Crystal; Symmetry; Case; Method; Remark; Result; observed
W3Mo4; I4/mmm; -; r²SCAN; -; "elastic modulus C44 120.7 GPa; Poisson's ratio (Voigt–Reuss–Hill average) 0.297; longitudinal wave velocity of the polycrystalline aggregate 5.810 km/s; transverse elastic wave velocity in the polycrystal 3.125 km/s; θ_D from elastic constants 414.4 K"; -
Cu2ZnSiTe4; Ama2; -; r²SCAN; -; "volumetric mass density 5.705 g/cm^3; avg. NN distance r_NN 2.563 Å; lattice parameter along the a axis 8.475 Å; lattice parameter b 8.469 Å; lattice constant c 11.86 Å"; Cu2ZnSiTe4 (stannite, I-42m): density = 5.77 g/cm³ (300 K, X-ray)
Zn4Se2STe; I-42m; -; PBEsol+D3(BJ); doubtful: it includes the strain energy of another functional's geometry; formation energy -0.57 eV per atom; -
TiTa2W5; Pm; -; HSE06; -; calculated electronic band gap 0.00 eV; -
Ca8CoNi3; Pm; -; PET-OMat-S (machine-learned potential); -; frequency of the lowest Γ-point optical mode (negative values denote imaginary frequencies) 28.10 cm⁻¹; -
PdNi6Au2In3; P3m1; -; MS1; -; DOS within ~0.4 eV of E_F 0.796 states/eV per atom; -
CoPt12Pd3; P4/mmm; -; PBEsol; -; volume per atom 14.6 Å3/atom; -
Pd4Cu3Sn2; C2/m; -1% biaxial strain in the (100) plane; HSE06; -; "DOS within ~0.2 eV of E_F 0.213 states/eV per atom; strain energy 2.453 meV per atom; average in-plane normal stress (+ tensile, − compressive) -2.620 GPa"; -
TiRu2RhAl2; P4mm; -; r²SCAN; -; DOS within ~0.2 eV of E_F 0.313 states/eV per atom; -
HgZr2Mo; P4/mmm; on the lattice of MgZr2Mo; AM05; -; "DOS within ~0.2 eV of E_F 0.844 states/eV per atom; average Fermi velocity 3.595 10⁵ m/s"; -
KAg2AsCl6; R3; on the lattice of KAg2SbCl6; TASK; doubtful; electron band mass 2.79 m₀; -
β-Li3TaO4; -; +2% uniaxial strain along [001]; PBEsol; doubtful; electron band mass 1.57 m₀; -
CuAg4; Immm; -; optB86b-vdW; -; DOS within ~0.2 eV of E_F 0.258 states/eV per atom; -
Fe2CoPt; I4/mmm; -; WC; -; orbital moment of the most magnetic element 0.077 μ_B; -
Heusler MnFe2Si; -; +1% biaxial strain in the (001) plane; HSE06; -; net spin moment 1.86 μ_B/atom; unstrained MnFe2Si (Fm-3m): saturation moment per atom = 0.575 μB (saturation magnetization)
PtPd2Ga; P4/mmm; -; LDA; -; "DOS within ~0.2 eV of E_F 0.840 states/eV per atom; average Fermi velocity 3.430 10⁵ m/s"; -
In2GaAlO6; Cm; +1% biaxial strain in the (010) plane; PBEsol; -; "strain energy 1.850 meV per atom; average in-plane normal stress (+ tensile, − compressive) 2.819 GPa"; -
Hf6Co4Cu5Au; Amm2; at 8 GPa; HSE06; -; calculated electronic band gap 0.00 eV; -
Mn3GaVSe8; R3m; -; PBEsol; doubtful; "lattice parameter along the a axis 7.138 Å; lattice constant c 16.87 Å; volumetric mass density 6.138 g/cm^3; avg. NN distance r_NN 2.383 Å"; -
LaMnNP; P4/nmm; spins alternating (110) planes; PBEsol; -; net spin moment 0.00 μ_B/atom; -
C6N6O3; P21; +0.75% biaxial strain in the (001) plane; r2SCANh; -; calculated electronic band gap 3.62 eV; -
Hf4FeCuP2; Pm; +2% uniaxial strain along [001]; PBEsol+DMFT; -; "maximum PM-phase persistent d-shell moment 0.373 μ_B; maximum short-time (τ = 0) d-shell moment 1.770 μ_B; quasiparticle mass enhancement 1.183"; -
Ba2Cu2Cd2O5; C2/m; -; SevenNet-0 (machine-learned potential); -; formation energy -1.39 eV per atom; -
Mg4In3Ga; P4/mmm; -; HSE12s; -; DOS within ~0.2 eV of E_F 0.345 states/eV per atom; -
Fe3Ir4; I4/mmm; -; MACE-MPA-0 (machine-learned potential); -; frequency of the lowest Γ-point optical mode (negative values denote imaginary frequencies) 57.34 cm⁻¹; -
FeTi2BiO6; I4mm; on the lattice of ScTi2BiO6; PBEsol; -; net spin moment 0.38 μ_B/atom; -
cristobalite-type PNO; I212121; -; AFQMC; -; cohesive energy 4.929 eV per atom; -
stannite Cu2CdGeSe4; I-42m; +1% biaxial strain in the (001) plane; PBEsol+D3(BJ); -; volume per atom 22.1 Å3/atom; -
Hf2Co3Ge; P63/mmc; -; HISS; -; calculated electronic band gap 0.00 eV; -
Co2NiIrAl4; Pmm2; -; PBEsol; -; frequency of the lowest Γ-point optical mode (negative values denote imaginary frequencies) 93.04 cm⁻¹; -
CuInSn; R-3m; -; vdW-DF2; doubtful: it includes the strain energy of another functional's geometry; formation energy 0.30 eV per atom; -
Ba5AuZn4; P4/mmm; -; r²SCAN; -; "volumetric mass density 5.691 g/cm^3; avg. NN distance r_NN 3.499 Å; lattice parameter along the a axis 4.032 Å; lattice constant c 20.55 Å; Au-site bond length averaged over the 8 nearest neighbours 3.468 Å"; -